compound & space group & case & functional & result & measured \\
\hline
Ca3Ta6O11 & P-3m1 & - & HSE06 & calculated band gap 1.53 eV & - \\
Pr4SiSe3 & No. 139 & - & r2SCAN+rVV10, from the optical spectrum & plasma energy of the free electrons 4.12 eV & - \\
LaOS & No. 64 & - & r2SCAN+rVV10 & largest acousto-optic figure of merit for longitudinal sound 2.58 10⁻¹⁵ s³/kg; largest Brillouin figure n⁷p²/ρv 150.4 10⁻⁹ m² s/kg; change of the mean refractive index with pressure 6.03 10⁻³ per GPa; largest stress-optic coefficient 5.30 per TPa & - \\
Sc6CN2 & No. 12 & - & r2SCAN & resistivity at 300 K of a square wire 8 nm wide in r2SCAN, with any correction for spin-orbit coupling 31.0 μΩ cm; Drude lifetime of the electrons at 300 K in r2SCAN, with any correction for spin-orbit coupling 19.0 fs; phonon-limited resistivity at 77 K by Ziman's formula in r2SCAN, with any correction for spin-orbit coupling 1.95 μΩ cm; plasma energy in r2SCAN 2.85 eV; rise of the phonon-limited resistivity with temperature at 300 K in r2SCAN, with any correction for spin-orbit coupling 0.446 % per K; ratio of the highest to the lowest resistivity by direction in r2SCAN, with any correction for spin-orbit coupling 5.99 & - \\
zinc-blende CaS(110) surface & - & - & r2SCAN & ionization energy 5.23 eV & - \\
CaZnOSe & No. 186 & - & r2SCAN, for one domain at 0 K & size of the longitudinal piezoelectric coefficient d along c 7.8 pC/N & - \\
Sc3RuSi3 & No. 12 & spin-orbit: if heavy & anisotropic Eliashberg theory in r2SCAN & superconducting temperature by anisotropic Eliashberg theory in r2SCAN, with any correction for spin-orbit coupling 0.0 K & - \\
SrAl9ZrO15(BO3) & No. 176 & - & r2SCAN & density 4.24 g/cm³; energy above competing phases 0 meV/atom; cohesive energy 6.55 eV/atom & - \\
AuIn3O6 & No. 2 & - & r2SCAN & density 8.56 g/cm³; energy above competing phases 31 meV/atom; cohesive energy 4.17 eV/atom & - \\
Li2Ga7(010) surface & No. 8 & - & r2SCAN & work function 4.05 eV & - \\
TbHBr2 & P63/mmc & - & r2SCAN & formation energy -1.77 eV/atom & - \\
BaAu10Pb & Pmmm & - & r2SCAN & shear modulus 23 GPa; Young's modulus 65 GPa & - \\
chalcopyrite CdSiAs2 & I-42d & - & r2SCAN & density 5.04 g/cm³; energy above competing phases -48 meV/atom; cohesive energy 3.07 eV/atom & density = 5.117 g/cm³ (chalcopyrite, X-ray) \\
Sc3Ti2N4 & P-3m1 & - & rev-vdW-DF2 & formation energy -1.81 eV/atom & - \\
rutile GeO2 & No. 136 & - & r2SCANh & calculated least direct gap 3.66 eV; calculated band gap with spin-orbit coupling 3.67 eV; density 6.30 g/cm³; energy above competing phases -498 meV/atom & band gap = 4.68 eV (rutile), band gap = 4.6 eV (rutile, single crystal, spectroscopic ellipsometry), density = 6.239 g/cm³ (α, tetragonal, 293 K) \\
RbSm(CO3)2 & No. 15 & - & r2SCAN+rVV10 & bulk modulus 63 GPa & - \\